Computed values

| formula | space group | case | functional | result | experiment |
|---|---|---|---|---|---|
| orthorhombic PdSn4 | Ccce, No. 68 | - | DFT-r2SCAN | net magnetization 0.00 μB/atom | - |
| monoclinic Sc2(CN2)3 | C2/m, No. 12 | - | DFT-PBE | volume per atom 13.9 Å³/atom | - |
| triclinic Pd6As2Se11 | P1, No. 1 | - | DFT-r2SCAN | theoretical minimum direct energy gap 1.16 eV | - |
| triclinic MnNbO4 | P-1, No. 2 | - | DFT-r2SCAN | volume per atom 11.0 Å³/atom | - |
| Th7Ni3As14 | Imm2 | - | DFT-r2SCAN | density 8.97 g/cc; energy relative to competing phases 46 meV per atom; cohesive energy per atom 5.09 eV atom⁻¹; D(EF) 0.35 per eV per atom | - |
| W2Be2C3 | R-3m | - | DFT-r2SCAN | volume per atom 8.7 Å³/atom | - |
| monoclinic Cs4Sn3I2Br10 | Cm, No. 8 | - | DFT-HSE06 | theoretical Eg 0.80 eV | - |
| Ni3Si2O5(OH)4 | P31m | transition: Curie | r2SCAN+rVV10 fit to orders, mean field | mean-field TC from exchange constants fitted to the energies of magnetic configurations 51 K | - |
| tetragonal scheelite BiVO4 | I4_1/a, No. 88 | - | DFT-PBE | volume per atom 13.1 Å³/atom | BiVO4 (Pbcn): volume 13.46 Å³/atom (diffraction) |
| tetragonal RbU2O6 | P4/nmm, No. 129 | - | DFT-r2SCAN | volume per atom 17.2 Å³/atom | - |
| monoclinic Ba4HfTi3O12 | Cm, No. 8 | - | r2SCANh | volume per atom 13.4 Å³/atom | - |
| tetragonal ScAsO4 | I4_1/a, No. 88 | - | DFT-HSE06 | theoretical minimum direct energy gap 5.84 eV | - |